* Zr2HfMoC4 [P2/m]: DFT-PBEsol volume 11.8 Å³/atom
* LaSi [Cmcm]: rMS-RPBEl volume 25.6 Å³/atom [lab value: LaSi (Pnma): volume 25.16 Å³/atom (diffraction)]
* Zr3RhCu2Al3 [P-62m]: DFT-r2SCAN volume 16.8 Å³/atom
* TiMo2 [I4/mmm]: DFT-PBEsol volume 15.3 Å³/atom
* In2Al3P3As2 [Imm2]: DFT-r2SCAN volume 23.4 Å³/atom
* GdCuS2 [P21/c]: DFT-r2SCAN volume 18.9 Å³/atom [lab value: volume 18.79 Å³/atom (diffraction)]
* Ni3Cu2Ga [P-3m1]: PET-OMat-S (machine-learned potential) volume 11.5 Å³/atom
* BaIn4Ge2 [P42/mnm]: DFT-r2SCAN volume 27.1 Å³/atom
* Ti3Cu4Si2 [P-62m]: DFT-PBEsol volume 13.3 Å³/atom
* Sc3CoIn2 [P4/mmm]: DFT-r2SCAN volume 20.2 Å³/atom
* Zr3Ga3Al [C2/m]: DFT-r2SCAN volume 18.6 Å³/atom
* Ca2CuFeO3Se [P4/nmm]: DFT-PBEsol volume 13.6 Å³/atom
* Cu2Ag4Au2Al [Cm]: DFT-HSE06 volume 16.1 Å³/atom
* AgCu2Al4 [I4mm]: WC volume 14.8 Å³/atom
* Ti2CO [P4/mmm]: MS0 volume 9.9 Å³/atom
* Cu2Ni5 [C2/m]: EAM (force field) volume 11.2 Å³/atom